Simulation summary

## LiSrNiF6 (C2/c)
r²SCAN results
remark: the magnetic order is undecided
maximum local magnetic moment: 0.84 μ_B
μ_0M_s: 0.10 T
magnetic energy difference ΔE = E_other − E_FM (lowest-energy other order): 0.0 meV per magnetic atom

## RbCo(SO4)2 (P-1)
r2SCAN+U results
maximum local magnetic moment: 3.05 μ_B
μ_0M_s: 0.00 T
magnetic energy difference ΔE = E_other − E_FM (lowest-energy other order): -8 meV per magnetic atom

## ScMn2Ge2 (I4/mmm)
r²SCAN results
maximum local magnetic moment: 3.30 μ_B
μ_0M_s: 0.00 T
abs(P(E_F)): 0.0 %
magnetic energy difference ΔE = E_other − E_FM (lowest-energy other order): -42.9 meV per magnetic atom

## Cd2MnWO6 (R3)
r2SCAN+U results
maximum local magnetic moment: 4.14 μ_B
μ_0M_s: 0.00 T
magnetic energy difference ΔE = E_other − E_FM (lowest-energy other order): -1 meV per magnetic atom

## Fe3O5 (P-1)
r2SCAN+U results
maximum local magnetic moment: 3.96 μ_B
μ_0M_s: 0.14 T
abs(P(E_F)): 21 %
magnetic energy difference ΔE = E_other − E_FM (lowest-energy other order): -153 meV per magnetic atom

## Mn3Sb (Cmcm)
r²SCAN results
maximum local magnetic moment: 4.16 μ_B
μ_0M_s: 0.00 T
abs(P(E_F)): 0.0 %

## CrV2O6 (P42/mnm)
r²SCAN results
maximum local magnetic moment: 2.24 μ_B
μ_0M_s: 0.53 T
abs(P(E_F)): 100 %
magnetic energy difference ΔE = E_other − E_FM (lowest-energy other order): 27 meV per magnetic atom

## EuThF6 (P-6m2)
r²SCAN results
maximum local magnetic moment: 6.66 μ_B
μ_0M_s: 0.74 T
abs(P(E_F)): 27 %
magnetic energy difference ΔE = E_other − E_FM (lowest-energy other order): 5 meV per magnetic atom

## NbVSe4 (P2/m)
r²SCAN results
maximum local magnetic moment: 1.52 μ_B
μ_0M_s: 0.00 T
abs(P(E_F)): 0.0 %
magnetic energy difference ΔE = E_other − E_FM (lowest-energy other order): -5 meV per magnetic atom

## vanadium(IV) fluoride (P21/c)
r2SCAN+rVV10 results
maximum local magnetic moment: 0.74 μ_B
μ_0M_s: 0.00 T
magnetic energy difference ΔE = E_other − E_FM (lowest-energy other order): -7 meV per magnetic atom

## Ba2EuSbO6 (I4/m)
r2SCAN+rVV10 results
maximum local magnetic moment: 5.90 μ_B
μ_0M_s: 0.46 T
magnetic energy difference ΔE = E_other − E_FM (lowest-energy other order): 2 meV per magnetic atom

## Mn3O2S (C2221)
GGA-PBE results
maximum local magnetic moment: 3.58 μ_B
μ_0M_s: 0.00 T
magnetic energy difference ΔE = E_other − E_FM (lowest-energy other order): -428.4 meV per magnetic atom

## Li4Co3H12 (Im-3m)
r²SCAN results
maximum local magnetic moment: 0.34 μ_B
μ_0M_s: 0.09 T
abs(P(E_F)): 100 %
magnetic energy difference ΔE = E_other − E_FM (lowest-energy other order): 21 meV per magnetic atom

## o-lithium manganese dioxide
r²SCAN results
maximum local magnetic moment: 3.16 μ_B
μ_0M_s: 0.00 T
magnetic energy difference ΔE = E_other − E_FM (lowest-energy other order): -132 meV per magnetic atom
measured: ordered moment = 3.69 μB (for Mn, at 11 K, by neutron diffraction, on a powder)

## Bi2MnO3F3 (P21)
r2SCAN+rVV10 results
remark: the magnetic order is undecided
maximum local magnetic moment: 3.17 μ_B
μ_0M_s: 0.39 T
magnetic energy difference ΔE = E_other − E_FM (lowest-energy other order): 0.1 meV per magnetic atom

## MnC6S (Amm2)
r2SCAN+rVV10 results
maximum local magnetic moment: 4.27 μ_B
μ_0M_s: 0.00 T
magnetic energy difference ΔE = E_other − E_FM (lowest-energy other order): -65 meV per magnetic atom